First-principles data

When H-phase AlTi$_{2}$N is calculated with GGA-PBEsol, the bulk modulus is 166 GPa. Experiment gives it a bulk modulus of 169 GPa (powder, synchrotron X-ray diffraction in a diamond anvil cell to about 50 GPa).

We ran r2SCAN+rVV10 on montebrasite (LiAlPO$_{5}$H) and found that its average volume per atom is 8.8 Å3/atom. In experiments on LiAlPO5H (P-1), the volume is 8.90 Å³/atom (diffraction).

When trirutile magnesium ditantalate is calculated with revPBE (remark: of the electrons alone, at long wavelengths), the refractive index is 2.25 and the birefringence δ is 0.0982. Measurements on MgTa2O6 (P42/mnm) find a refractive index of 2.18 (along c, direct focusing in a polarizing microscope).

When Ni2ZrSn (Fm-3m) is calculated with r2SCAN+rVV10, the average volume per atom is 15.2 Å3/atom. Experimentally, it has a volume of 15.45 Å³/atom (diffraction).

When W$_{2}$BiEuO$_{9}$ (Pnma, no. 62) is calculated with BLYP, the a-axis lattice constant is 33.401 Å, the lattice constant b is 5.813 Å and the lattice parameter c is 4.058 Å. In the lab, it shows a = 32.295, b = 5.652, c = 3.985 Å (293 K, diffraction, on the paper's own axes).

We ran B3LYP on ilmenite nickel titanium trioxide (R$\bar{3}$, no. 148) (on the r2SCAN+U structure) and found that its calculated electronic band gap is 4.35 eV.

When B2 Bi2 O7 Zn1 (Pba2) is calculated with revPBE, the a-axis lattice constant is 11.056 Å, the lattice constant b is 11.264 Å and the lattice parameter c is 4.989 Å. In experiments on B2 Bi2 O7 Zn1 (Pba2), a = 10.823, b = 11.016, c = 4.884 Å (293 K, diffraction, on the paper's own axes).

We ran OFR2 on L21 MnRh$_{2}$Ge (remark: in its own antiferromagnetic order) and found that its net magnetization is 0.00 μ_B/atom. Experiment gives MnRh2Ge (Fm-3m) a saturation moment per atom of 1.16 μB (L2_1 Heusler).

When matlockite-type SrClF (P4/nmm) is calculated with r2SCAN+D3, the average volume per atom is 19.5 Å3/atom. Experimentally, it has a volume of 19.74 Å³/atom (diffraction).

When TbMnO$_{3}$ (terbium manganite) (Pnma, no. 62) is calculated with r²SCAN, the average volume per atom is 11.3 Å3/atom. Measurements on it find a volume of 11.49 Å³/atom (diffraction).

When K2O2 (Cmce) is calculated with optB86b-vdW, the a-axis lattice constant is 6.733 Å, the lattice constant b is 6.948 Å and the lattice parameter c is 6.406 Å. In the lab, it shows a = 6.736, b = 7.001, c = 6.479 Å (diffraction, on the paper's own axes).

When Lu$_{2}$O$_{3}$ (lutetium sesquioxide) (Ia$\bar{3}$, no. 206) is calculated with HSE, the E$_{f}$ is -3.68 eV per atom. Measurements on it find a formation enthalpy of -1878.2 kJ/mol (298.15 K).

When AgPd(IO$_{3}$)$_{3}$ (P-1, triclinic) is calculated with GGA-PBEsol (remark: it relaxed far from the starting structure), the calculated electronic band gap is 1.49 eV.

We ran BEEF-vdW on CrB-type scandium monosilicide (Cmcm, no. 63) and found that its average volume per atom is 18.0 Å3/atom.

We ran r²SCAN on NaIn(TeO3)2 (Pbca) and found that its E$_{f}$ is -1.46 eV per atom.

When Bi4GeTe7 (P-3m1) (on the r2SCAN+rVV10 structure) is calculated with G0W0@HSE06, the calculated electronic band gap is 1.02 eV. When it is measured, the band gap is 0.21 eV (electrical resistivity).

We ran AM05 on Ta (elemental tantalum) (Im$\bar{3}$m, no. 229) and found that its average volume per atom is 17.6 Å3/atom. Experiment gives Ta (Im-3m) a volume of 18.01 Å³/atom (diffraction).

We ran vdW-DF2 on skutterudite Ru$_{4}$LaP$_{12}$ and found that its average volume per atom is 17.2 Å3/atom.

We ran MS2 on CaZn2N2 (P-3m1) and found that its average volume per atom is 12.2 Å3/atom.

When perovskite europium manganite is calculated with r²SCAN, the a-axis lattice constant is 5.417 Å, the lattice constant b is 7.674 Å and the lattice parameter c is 5.395 Å. As measured, EuMnO3 (Pnma) has a = 5.866, b = 7.448, c = 5.34 Å (diffraction, on the paper's own axes).

When InVO$_{4}$ (indium orthovanadate) (Cmcm, no. 63) (on the r2SCAN structure) is calculated with PBE0, the calculated lowest direct bandgap is 5.47 eV.

When olivine-type Mg$_{2}$GeSe$_{4}$ is calculated with revPBE, the average volume per atom is 25.4 Å3/atom.

When cadmium selenochromite spinel is calculated with rev-vdW-DF2, the bulk modulus is 70 GPa. As measured, it has a bulk modulus of 81 GPa (powder, 300 K, synchrotron XRD in helium).

When ScSI (Pmmn, no. 59) is calculated with SCAN, the average volume per atom is 30.7 Å3/atom.

When C (Fd-3m) is calculated with BLYP (remark: of the electrons alone, at long wavelengths), the refractive index is 2.40 and the birefringence δ is 0.000. In the lab, C (Fd-3m) shows a refractive index of 2.4195 (diamond, at 589 nm). In the lab, C (graphite, P63/mmc) shows a size of the birefringence of 0.5 (single crystal).

We ran r2SCAN+rVV10 on rocksalt uranium(II) oxide and found that its cohesion energy is 7.02 eV per atom.

When sillenite-type TiBi$_{12}$O$_{20}$ is calculated with r2SCANh, the calculated lowest direct bandgap is 3.98 eV.

When alpha-As2Te3 (C2/m) is calculated with optB88-vdW, the bulk modulus is 26 GPa. When it is measured, the bulk modulus is 24 GPa (powder, high-pressure X-ray diffraction).

When Ir$_{2}$Lu (Fd$\bar{3}$m, no. 227) is calculated with r²SCAN, the cohesion energy is 7.03 eV per atom.

When C54 titanium disilicide (Fddd, no. 70) is calculated with revPBE+D3, the G (polycrystalline average) is 133 GPa, the aggregate Young's modulus is 315 GPa, the ν (polycrystalline) is 0.185, the C11 is 378 GPa, the C12 is 28.9 GPa and the C13 is 88.9 GPa. When it is measured, the shear modulus is 116.9 GPa (single crystal, Hill average of Nakamura's measured elastic constants), the Young's modulus is 255.6 GPa (orthorhombic) and the Poisson's ratio is 0.24.

We ran BEEF-vdW on Sn$_{2}$LiAs$_{2}$ (R$\bar{3}$m, no. 166) and found that its E$_{f}$ is -0.24 eV per atom.

We ran QSGW with the vertex on rutile magnesium difluoride (on the r2SCAN structure) and found that its calculated electronic band gap is 13.75 eV. Experimentally, it has a band gap of 12.0 eV.